Calculated properties

Formula  Space group  Theory  Remark  Result  measured
CaB6  Pm-3m  DFT-LDA  -  G_iso 86.9 GPa; Young's modulus (isotropic average) 221 GPa; ν_iso 0.269; elastic stiffness c11 461 GPa; elastic stiffness c12 8.0 GPa; elastic stiffness c13 8.0 GPa  Young's modulus 451 GPa (CaB6 type)
perovskite potassium cobalt fluoride  #221  r2SCAN+D3  -  heat of formation -2.6 eV/atom  -
rutile-type nickel(II) fluoride  -  HSE06+D3  D3 may have made this false; in its own antiferromagnetic order  net magnetic moment μ 0.0 μ_B/atom  -
rocksalt calcium selenide  -  SCAN  -  elastic stiffness c33 118 GPa; elastic stiffness c44 29.8 GPa; elastic stiffness c66 29.8 GPa  -
K3NaSe8Sn3  #125  r2SCANh  -  calculated smallest valence-to-conduction band separation at the same k-point 2.52 eV  -
beta-CdTeO3  Pnma  optB88-vdW  -  heat of formation -1.3 eV/atom  CdTeO3 (phase not stated): formation enthalpy -645.6 kJ/mol (crystalline)
cubic barium fluoride  -  r²SCAN  -  heat of formation -4.1 eV/atom  formation enthalpy -4.177 eV/atom (fluorite)
Ni3Sn4  C2/m  BLYP  -  heat of formation 0.0 eV/atom  formation enthalpy -168 kJ/mol
GdRh2Si2  #139  rVV10  -  lattice parameter a 4.100 angstrom; c 10.083 angstrom  a = 4.042, c = 9.986 Å (ThCr2Si2-type tetragonal, powder X-ray diffraction)
half-Heusler zirconium nickel tin  #216  PBE+D3  -  volume per atom 19 A^3/atom  volume 19.04 Å³/atom (diffraction)
monoclinic boron sulfide  #14  AM05  it relaxed far from the starting structure  lattice parameter a 8.832 angstrom; unit-cell parameter b 10.851 angstrom; c 24.680 angstrom; unit cell parameter beta 59.69 °  -
Ag7P3PbS12  #14  revPBE  it relaxed far from the starting structure  calculated smallest valence-to-conduction band separation at the same k-point 1.73 eV  -